Simulation summary

DFT-PBE predicts that monoclinic Ge₂SeSnTe₂(0 1 0) in Cm (film thickness 8.5 Å) has an IP of 4.72 eV.

In the lab, KI (Fm-3m) shows an ionisation energy of 7 eV (approximate intrinsic photoelectric threshold, photoemission threshold). DFT-PBE predicts that the (110) surface of KI in Pm-3m (12.3 Å film) has an IP of 5.04 eV.

DFT-PBE gives rhombohedral AlO₃Sc(11-20) in R3c (film thickness 7.6 Å) an IP of 6.68 eV.

revPBE predicts that monoclinic Mg₄O₇Zn₃(0 0 1) in C2/m (film thickness 13.4 Å) has an IP of 5.15 eV.

PBE+D4 predicts that orthorhombic KNaTe(0 0 1) in Pnma (film thickness 14.1 Å) has an IP of 3.58 eV.

DFT-HSE06 gives orthorhombic In₃P₂Sb(0 1 0) in Imm2 (film thickness 19.3 Å) an IP of 4.94 eV.

HSEsol predicts that the (001) surface of monoclinic HfO2 in P21/c (5.2 Å film) (remark: doubtful: the cells may differ in a second way, such as a distortion that only some of them made, so their differences needn't come from the stated change) has an IP of 8.31 eV.

DFT-PBE predicts that CuPt-ordered In₀.₅Ga₀.₅As(11-20) in R3m (film thickness 6.2 Å) has an IP of 4.85 eV.

DFT (LDA) predicts that tin replacing antimony (site 2 of 2) in a sheet of BiBr₄O₄Sb₃ (substitution level 1/6) (remark: doubtful) has an IP of 5.97 eV.

DFT (LDA) gives a (11-20) thin film of BiIn₂Sb (thickness ≈ 7 Å, indexed as {110} in the underlying cubic cell, As substituted for the outermost Bi) an IP of 4.95 eV.

DFT-PBE gives a sheet of WMoS4 in C2/m (2 layers) an IP of 5.40 eV.

DFT-PBEsol predicts that the (001) surface of HfSiO4 in P21/c (7.5 Å film) has an IP of 5.81 eV.

DFT-PBE gives a sheet of skippenite (Bi2Se2Te) in R-3m (2 layers) an IP of 5.60 eV.

DFT-PBE predicts that orthorhombic GaO₄Ta(0 1 0) in Pmc2₁ (film thickness 5.0 Å) has an IP of 7.88 eV.

r²SCAN+D3(BJ) gives a nanosheet of orthorhombic AgNO₂ in Imm2 (thickness 1 layer) an IP of 6.50 eV.

Experiment gives CdS (P63mc) an ionisation energy of 7.26 eV (photoemission). revPBE gives wurtzite CdS(11-20) in P6₃mc (film thickness 8.4 Å) an IP of 6.11 eV.

vdW-DF-C09 gives a nanosheet of ClCrO an IP of 5.45 eV.

DFT-PBEsol gives B1 ClRb(0 0 1) (film thickness 16.3 Å) an IP of 6.05 eV.

DFT (LDA) gives orthorhombic ordered GaSe₀.₅S₀.₅(1 0 0) in Pmn2₁ (film thickness 7.5 Å) an IP of 5.83 eV.

DFT (LDA) gives cubic AlP(1 1 0) (film thickness 9.7 Å) an IP of 5.78 eV.

DFT-PBE predicts that rhombohedral AlCdInO₄(11-20) in R3m (film thickness 8.4 Å) has an IP of 5.84 eV.

PBE+D3(BJ) predicts that a neutral vacancy on the aluminum sublattice (4-fold site) in a sheet of Al₂H₂O₃S (32 atoms per supercell) has an IP of 5.73 eV.

DFT-r2SCAN gives a nanosheet of rhombohedral I₆PbSn in R3 (thickness 1 layer) an IP of 6.45 eV.

When KF (Fm-3m) is measured, the ionisation energy is 10.44 eV (photoelectric threshold). DFT-PBEsol gives the (001) surface of KF in Fm-3m (10.8 Å film) an IP of 6.06 eV.

DFT-r2SCAN gives monoclinic AlO₄Ta(0 0 1) in P2/c (film thickness 7.3 Å) an IP of 6.91 eV.

Experiment gives BiIS (Pnma) an ionisation energy of 6.1 eV (approximate, BiOI contamination on sample surface). LAK gives the (0 1 0) surface of demicheleite-(I) (BiIS) (film thickness 6.2 Å) an IP of 5.80 eV.

HSE06@PBE predicts that the (100) surface of Ga2AlP3 in Imm2 (5.8 Å film) has an IP of 5.97 eV.

MS2 gives a nanosheet of As₄Br₃P₃ (remark: doubtful) an IP of 5.62 eV.

HSEsol gives rhombohedral ordered Ga₀.₅Al₀.₅N(11-20) in R3m (film thickness 4.7 Å) an IP of 6.15 eV.

DFT-HSE06 gives orthorhombic Nb₂S₅(0 1 0) in Pmmn (film thickness 7.5 Å) (remark: doubtful: the step to a band edge, which was taken from another method's bands, may not hold here) an IP of 5.73 eV.

PBE0@PBE predicts that orthorhombic Lu₂Se₃(0 1 0) in Immm (film thickness 5.5 Å) has an IP of 6.72 eV.

DFT-HSE06 predicts that a (11-20) thin film of CCaFKO₃ (~8 Å thick) has an IP of 7.04 eV.